{"compound": "BaAgF6", "space_group": "C2/m", "method": "DFT-r2SCAN", "volume [Å³ per atom]": 14.8}
{"compound": "CaYAu2Sn2", "space_group": "P-3m1", "method": "DFT-PBEsol", "volume [Å³ per atom]": 23.3}
{"compound": "Cd₆S₅Se", "space_group": "No. 21", "method": "Stillinger-Weber (force field)", "volume [Å³ per atom]": 25.3}
{"compound": "Sn₃Br₄I₂", "space_group": "No. 164", "system": "+1% biaxial strain in the (0001) plane", "method": "rev-vdW-DF2", "volume [Å³ per atom]": 36.7}
{"compound": "COSe", "space_group": "No. 160", "method": "vdW-DF2", "volume [Å³ per atom]": 24.4}
{"compound": "SrCuSn", "space_group": "No. 194", "method": "MS0", "volume [Å³ per atom]": 27.0}
{"compound": "TiPtSe₂Te₂", "space_group": "No. 156", "system": "+3% uniaxial strain along [1-100]", "method": "rev-vdW-DF2", "volume [Å³ per atom]": 24.3}
{"compound": "AgAuSn8", "space_group": "C222", "method": "DFT-r2SCAN", "volume [Å³ per atom]": 25.6}
{"compound": "MnAu₂Sn", "space_group": "No. 225", "system": "+0.75% uniaxial strain along [111]", "method": "MS2", "volume [Å³ per atom]": 18.1}
{"compound": "ordered LiMg₀.₅Cd₀.₅Bi", "space_group": "No. 115", "method": "DFT-r2SCAN", "volume [Å³ per atom]": 26.4}
{"compound": "Sn3Pb3STe5", "space_group": "Cm", "system": "-0.8% biaxial strain in the (001) plane", "method": "DFT-PBEsol", "volume [Å³ per atom]": 30.6}
{"compound": "K₂AlF₆", "space_group": "No. 164", "system": "at 5 GPa", "method": "DFT-PBEsol", "volume [Å³ per atom]": 12.3}
{"compound": "beta-gallium(III) selenide", "system": "-1% uniaxial strain along [001]", "measured": "unstrained Ga2Se3 (Cc): volume 24.56 Å³/atom (diffraction)", "method": "PET-MAD-S 1.6 (machine-learned potential)", "volume [Å³ per atom]": 25.1}
{"compound": "KRbNaHoF₆", "space_group": "No. 216", "method": "SevenNet-l3i5 (machine-learned potential)", "volume [Å³ per atom]": 17.8}
{"compound": "Pb2TiBiSe6", "space_group": "R-3", "method": "DFT-PBEsol", "volume [Å³ per atom]": 27.6}
{"compound": "ordered BeSn₀.₅Ge₀.₅P₀.₅As₁.₅", "space_group": "No. 1", "method": "PET-OMAD-S (machine-learned potential)", "volume [Å³ per atom]": 20.1}
{"compound": "W2Ru2Cu3Ni", "space_group": "Pmmm", "method": "DFT-PBEsol", "volume [Å³ per atom]": 12.8}
{"compound": "PdAl2", "space_group": "Fm-3m", "method": "DFT-r2SCAN", "volume [Å³ per atom]": 17.1}
{"compound": "δ-TaN", "space_group": "Fm-3m", "measured": "TaN (P6/mmm): volume 11.31 Å³/atom (diffraction)", "method": "OFR2", "volume [Å³ per atom]": 10.6}
{"compound": "2H-LiTaSe₂", "space_group": "No. 194", "method": "SevenNet-0 (machine-learned potential)", "volume [Å³ per atom]": 18.5}
{"compound": "tungsten carbide (WC)", "space_group": "No. 129", "system": "+2.25% biaxial strain in the (100) plane", "measured": "unstrained WC (P-6m2): volume 10.32 Å³/atom (diffraction)", "method": "PET-OMAD-S (machine-learned potential)", "volume [Å³ per atom]": 10.5}
{"compound": "CuAgP₂O₄", "space_group": "No. 1", "method": "DFT-PBEsol", "volume [Å³ per atom]": 14.7}
{"compound": "NbCuAl", "space_group": "No. 74", "method": "MACE-MPA-0 (machine-learned potential)", "volume [Å³ per atom]": 14.7}
{"compound": "CaIn₂SiO₆", "space_group": "No. 9", "system": "at 2 GPa", "method": "DFT-r2SCAN", "volume [Å³ per atom]": 12.8}
{"compound": "güggenite (MgCu₂O₃)", "system": "-1% uniaxial strain along [100]", "measured": "unstrained MgCu2O3 (Pmmn): volume 9.94 Å³/atom (diffraction)", "method": "DFT-PBEsol", "volume [Å³ per atom]": 9.9}
{"compound": "CrMn₃Ni₂", "space_group": "No. 38", "system": "at 4 GPa", "method": "DFT-PBEsol", "volume [Å³ per atom]": 10.3}
{"compound": "C₁₀H₆O₆", "space_group": "No. 15", "system": "at 0.5 GPa", "measured": "C10H6O6 (C2/c) at ambient pressure: volume 10.47 Å³/atom (296 K, diffraction)", "method": "PET-OMAD-S+D3(BJ) (machine-learned potential)", "volume [Å³ per atom]": 9.4}
{"compound": "In2Al5P3As4", "space_group": "R3m", "system": "at 3 GPa", "method": "DFT-r2SCAN", "volume [Å³ per atom]": 22.5}
{"compound": "silicon ditelluride (SiTe₂)", "space_group": "No. 140", "system": "at 4.5 GPa", "method": "DFT-HSE06", "volume [Å³ per atom]": 23.8}
{"compound": "Ir2HgGa", "space_group": "Fm-3m", "method": "MS-B86bl", "volume [Å³ per atom]": 15.4}
{"compound": "CuHg₂InS₄", "space_group": "No. 8", "method": "PET-MAD-S 1.6 (machine-learned potential)", "volume [Å³ per atom]": 23.5}
{"compound": "In₂Al₃AsBi₄", "space_group": "No. 160", "method": "PET-MAD-S 1.6 (machine-learned potential)", "volume [Å³ per atom]": 32.6}